Calculated properties

Task: estimate the r²SCAN result for Zr3PS4 (R-3m).
Answer: volume 22.6 Å³ per atom

Q: What does r²SCAN give for Ag5Mg3 (P-4m2, no. 115) (without spin polarization)?
A: The volume is 17.8 Å³ per atom.

Q: What does r²SCAN give for orthorhombic F3Y (Pnma, no. 62)?
A: The volume is 12.0 Å³ per atom.
Measurements on F3Y (Pnma) find a volume of 11.95 Å³/atom (diffraction).

Task: estimate the optB86b-vdW result for Bi2O4Pb (I4/mmm, no. 139).
Answer: volume 18.0 Å³ per atom

Q: What does HSE06 give for Hf4O12ScTa (P2_12_12, no. 18)?
A: The volume is 12.1 Å³ per atom.

Q: What does r²SCAN give for RhIr2 (P63/mmc)?
A: The volume is 14.1 Å³ per atom.

Q: What does r²SCAN give for PdSn (Pnma, no. 62)?
A: The volume is 19.5 Å³ per atom.
When it is measured, the volume is 18.74 Å³/atom (diffraction).

Q: What does r2SCAN+rVV10 give for CsRbIn2Sb2Te2 (P-1)?
A: The volume is 40.1 Å³ per atom.

Q: What does HSE06 give for brookite O2Ti?
A: The volume is 10.6 Å³ per atom.
As measured, it has a volume of 10.72 Å³/atom (diffraction).

Task: estimate the r2SCAN+D4 result for Bi2C2Sc2Zr (R-3m, no. 166).
Answer: volume 19.8 Å³ per atom

Q: What does r2SCAN+rVV10 give for Be2MgP2 (P-3m1, no. 164)?
A: The volume is 14.2 Å³ per atom.

Task: estimate the r2SCAN+D4 result for BSe (Cmc2_1, no. 36).
Answer: volume 16.7 Å³ per atom

Task: estimate the r2SCAN+rVV10 result for Na2Li7Mg3Au6In3Sn3 (P3m1).
Answer: volume 17.9 Å³ per atom

Task: estimate the r²SCAN result for ErPt6Ga3 (R-3c).
Answer: volume 16.2 Å³ per atom

Q: What does r²SCAN give for Co2Cr3O12 (Ia-3d, no. 230) (without spin polarization)?
A: The volume is 12.0 Å³ per atom.

Task: estimate the r²SCAN result for GdMg11FeSi11O36 (P1).
Answer: volume 8.5 Å³ per atom

Q: What does r²SCAN give for Co31Pt9Cu6Ge2 (P3m1)?
A: The volume is 12.0 Å³ per atom.

Q: What does rev-vdW-DF2 give for GaKO2 (I-42d, no. 122)?
A: The volume is 15.2 Å³ per atom.
When GaKO2 (Pbca) is measured, the volume is 15.07 Å³/atom (diffraction).

Task: estimate the r²SCAN result for Co3Ni2Te (P63/m).
Answer: volume 13.6 Å³ per atom

Q: What does r2SCAN+rVV10 give for Au4Cu2Pd3Sn (R-3m, no. 166)?
A: The volume is 15.7 Å³ per atom.

Task: estimate the HSE06 result for O15Pb5TiZr4 (Cm, no. 8).
Answer: volume 14.3 Å³ per atom

Q: What does r2SCAN+rVV10 give for F7Ge2NbO (Pc, no. 7)?
A: The volume is 14.5 Å³ per atom.

Task: estimate the HSE06+D3 result for Cl6HfLi2 (P-31m, no. 162).
Answer: volume 20.6 Å³ per atom

Q: What does r²SCAN give for AlFe2 (P-3m1, no. 164)?
A: The volume is 12.3 Å³ per atom.

Q: What does r²SCAN give for N3ScTi2 (P4/nmm, no. 129)?
A: The volume is 10.1 Å³ per atom.

Q: What does r2SCAN+rVV10 give for NaP2S6Y (C2, no. 5)?
A: The volume is 23.6 Å³ per atom.

Task: estimate the r²SCAN result for Mg15Te4Se11 (P3m1).
Answer: volume 28.2 Å³ per atom

Task: estimate the r2SCAN+rVV10 result for Na3SbO4 (P2/c).
Answer: volume 12.0 Å³ per atom
Measurements on Na3SbO4 (P2/c) find a volume of 12.21 Å³/atom (diffraction).

Task: estimate the HSEsol result for Bi7GdIn8S24 (Cm, no. 8).
Answer: volume 24.8 Å³ per atom

Q: What does HSE06 give for Ca11Sb12O41 (P3m1)?
A: The volume is 12.9 Å³ per atom.

Q: What does r2SCAN+rVV10 give for C6Ge2Hf2Ta5 (R-3m, no. 166)?
A: The volume is 12.8 Å³ per atom.

Task: estimate the r2SCANh result for Mg23SnMo8N32 (Cm).
Answer: volume 12.9 Å³ per atom